Simulation summary

Y3Pd2In3 (space group P-62m), (0001)-plane biaxial strain: -2.4%; HSEsol; mean in-plane stress, positive in tension: -3.769 GPa
CuAlSiTe4 (space group I-4); PBEsol; volume: 28.6 Å³/atom
wurtzite-stannite copper zinc germanium selenide, using the Cu2ZnSiSe4 cell parameters; HSE06; calculated smallest direct gap: 1.079 eV; median energy of the optical transitions: 5.315 eV; vs observed: unstrained Cu2ZnGeSe4 (I-4): band gap = 1.38 eV (powder, diffuse reflectance)
La2Ag4Al3Si (space group P-4m2); HSE06 (remark: doubtful); density of states within about 0.2 eV of the Fermi level: 0.488 states/eV per atom